Computed values

CoCu [P3m1], biaxially strained by -0.75% in the (0001) plane / optB88-vdW / magnetic moment per atom: 0.76 μB/atom
LuFe$_2$O$_4$ [C2/m], biaxially strained by +2% in the (001) plane / PW91 / magnetic moment per atom: 0.00 μB/atom; vs experimental value: unstrained LuFe2O4 (charge-ordered layered rhombohedral-derived, R-3m): saturation moment per atom 0.4143 μB (magnetisation)
Li$_3$MoF$_6$ [Fm$\bar{3}$m], P = 15 GPa / WC / magnetic moment per atom: 0.30 μB/atom
MoVS$_3$Te [P3m1] / r2SCAN / magnetic moment per atom: 0.15 μB/atom
LaCrO3 [R-3c] / PW91 / magnetic moment per atom: 0.00 μB/atom
FeNbSe$_4$ [P2/m] / r2SCAN / magnetic moment per atom: 0.35 μB/atom
Sr$_3$MgFe$_2$O$_6$ [P4/mmm] / PBE / magnetic moment per atom: 0.54 μB/atom
Fe$_4$Co$_3$Ni [P4/mmm], +1.5% strain along [110], no Poisson relaxation / PBE / magnetic moment per atom: 2.17 μB/atom
MnFe$_2$Ni$_3$ [P2/m], biaxially strained by -2.25% in the (001) plane / WC / magnetic moment per atom: 1.30 μB/atom
Ti$_3$VO$_8$ [Cmmm], biaxially strained by -1.2% in the (001) plane / PBEsol / magnetic moment per atom: 0.08 μB/atom
MnFe$_2$Pd$_2$Ni$_7$ [Pmm2], -1.6% strain applied along the [010] axis / TPSS / magnetic moment per atom: 1.24 μB/atom
Ge$_2$MoCrTe$_6$, atomically thin sheet / rSCAN / magnetic moment per atom: 0.60 μB/atom
Mn$_5$FeGe$_2$ [Amm2] / WC / magnetic moment per atom: 1.12 μB/atom
BFN [P4/mmm], [100]–[001] shear strain: +3.6% / PBE / magnetic moment per atom: 0.42 μB/atom
Ca$_2$MnFeSi$_2$ [P$\bar{4}$m2] / PBE / magnetic moment per atom: 0.54 μB/atom
Sr$_2$ZnReO$_6$ [Fm$\bar{3}$m] / PBEsol / magnetic moment per atom: 0.09 μB/atom
ferrous bromide, atomically thin sheet, in the unit cell of CuBr$_2$ / PBEsol / magnetic moment per atom: 1.33 μB/atom
BaNi$_2$As$_2$O$_8$ [R$\bar{3}$], in the unit cell of BaNi$_2$P$_2$O$_8$ / PW91 / magnetic moment per atom: 0.00 μB/atom
CoRh2O4 [Fd-3m], at 6 GPa / RPBE+U / magnetic moment per atom: 0.43 μB/atom
La$_3$FeAl$_2$O$_9$ [P4/mmm], biaxially strained by -3% in the (001) plane / PBEsol (remark: doubtful) / magnetic moment per atom: 0.16 μB/atom
TiCrC [P3m1], on the lattice of TiWC / PBE / magnetic moment per atom: 0.27 μB/atom
FeCo$_7$ [P4/mmm], -1.5% strain applied along the [100] axis / r2SCAN / magnetic moment per atom: 1.91 μB/atom
L21 MnNi$_2$Si / PW91 / magnetic moment per atom: 0.92 μB/atom
Mn2HfTiO6 [R3] / mBJ / magnetic moment per atom: 0.00 μB/atom